Computed values

Q: What does r2SCAN+D4 give for rhombohedral VCl3 in No. 148?
A: The spin magnetic moment of V is 1.73 μB.

As measured, BiCdO2Cl (P21/m) has a volume of 18.65 Å³/atom (293 K, diffraction).
Q: What does r2SCAN0 give for monoclinic BiCdO2Cl in No. 11?
A: The V/N is 18.7 Å³ per atom.

When IrGe (Pnma) is measured, the volume is 15.37 Å³/atom (diffraction).
Q: What does r2SCAN+rVV10 give for orthorhombic IrGe in No. 62?
A: The V/N is 15.4 Å³ per atom.

Task: estimate the r2SCAN0 result for orthorhombic La4FeSb2S10 in No. 57.
Answer: formation energy -1.79 eV/atom

Task: estimate the DFT-HSE06 result for orthorhombic BaHgS2 in No. 26.
Answer: calculated electronic band gap 2.04 eV

When SrClF (P4/nmm) is measured, a = 4.129 Å (PbFCl type).
Task: estimate the AM05 result for matlockite-type SrClF in No. 129.
Answer: lattice parameter a 4.116 Å and unit-cell parameter c 6.980 Å

As measured, Fe3P (I-4) has a formation enthalpy of -163 kJ/mol (tetragonal).
Task: estimate the r2SCAN+rVV10 result for schreibersite (Fe3P).
Answer: formation energy -0.28 eV/atom

Q: What does DFT-PBE give for orthorhombic Ba2YCu3O7 (remark: without LO-TO splitting)?
A: The highest optical phonon frequency at Γ is 551 cm^-1.

In the lab, Be2(BO3)(OH) (Pbca) shows a volume of 8.27 Å³/atom (diffraction).
Task: estimate the revPBE result for hambergite (Be2(BO3)(OH)).
Answer: V/N 8.8 Å³ per atom

As measured, Zr2Ni (I4/mcm) has a formation enthalpy of -93.5 kJ/mol (by direct synthesis calorimetry).
Task: estimate the DFT-PBE result for C16 Zr2Ni.
Answer: formation energy -0.34 eV/atom

Task: estimate the DFT-r2SCAN result for monoclinic FePS3 in No. 12.
Answer: formation energy -0.42 eV/atom

Experimentally, Ti3Ir (Pm-3n) has a = 5.008 Å (polycrystal, 295 K, powder XRD).
Task: estimate the r2SCANh result for A15 Ti3Ir.
Answer: lattice parameter a 4.996 Å

Experimentally, PdS (P42/m) has a formation enthalpy of -0.389 eV/atom.
Task: estimate the DFT-HSE06 result for vysotskite (PdS) in No. 84.
Answer: formation energy -0.53 eV/atom

Q: What does CAM-B3LYP give for red bronze KMo3O9 in C2/m (on the r2SCAN+U structure)?
A: The calculated electronic band gap is 3.50 eV.

Task: estimate the BLYP result for BaMgF4 in Cmc21.
Answer: formation energy -3.86 eV/atom

Q: What does revPBE give for NaCl-type UN?
A: The magnetization M is 0.69 μB/atom.

When SrC2 (I4/mmm) is measured, a = 4.12, c = 6.72 Å (CaC2 type).
Q: What does optB86b-vdW give for tetragonal SrC2 in No. 139?
A: The lattice parameter a is 4.069 Å and the unit-cell parameter c is 6.782 Å.

In experiments on As2S3 (P21/c), the volume is 23.38 Å³/atom (diffraction).
Task: estimate the rev-vdW-DF2 result for orpiment (As2S3) in No. 14.
Answer: V/N 23.0 Å³ per atom

Q: What does DFT-PBE give for Ca4LaO(BO3)3 in Cm?
A: The elastic stiffness c33 is 148 GPa, the elastic stiffness c44 is 31.9 GPa and the elastic stiffness c66 is 40.4 GPa.

When PdGa (P213) is measured, a = 4.896 Å (cubic P2_13, single crystal, single-crystal X-ray diffraction).
Task: estimate the revPBE+D3 result for B20 PdGa.
Answer: lattice parameter a 4.864 Å

Experimentally, CsDyZnTe3 (Cmcm) has a volume of 35.46 Å³/atom (153 K, diffraction).
Q: What does optB88-vdW give for orthorhombic CsDyZnTe3 in No. 63?
A: The V/N is 35.9 Å³ per atom.

Measurements on TlS (α-NaFeO2 type, R-3m) find an optical gap of 1.0 eV (normal conditions, approximate, optical absorption).
Q: What does revPBE give for TlSe-type TlS?
A: The calculated direct gap E_g^dir is 1.22 eV.

Experimentally, NaMgF3 (Pnma) has a bulk modulus of 75.7 GPa (perovskite, 298 K, adiabatic, Voigt-Reuss-Hill average).
Task: estimate the rev-vdW-DF2 result for orthorhombic NaMgF3 in No. 62.
Answer: bulk modulus B 71 GPa

Task: estimate the r2SCANh result for monoclinic CoPS3 in No. 12.
Answer: Debye characteristic temperature 292 K